Computed values

Mo by PBE → D(E) averaged from about 0.2 eV below to about 0.2 eV above E_F 0.634 states/eV per atom, mean Fermi speed 7.734 10⁵ m/s, G_H 117.2 GPa, Hill-averaged Young's modulus 305.7 GPa, C11 459.7 GPa, C44 99.56 GPa [experiment: shear modulus 116 GPa (bcc), Young's modulus 325 GPa (bcc, 298 K), C11 450.02 GPa (bcc), C44 109 GPa (single crystal, 293 K)]
ZrSiS in P4/nmm, at 6 GPa by LDA → atomic volume 16 Å³ per atom [experiment: ZrSiS (P4/nmm) at ambient pressure: volume 16.86 Å³/atom (diffraction)]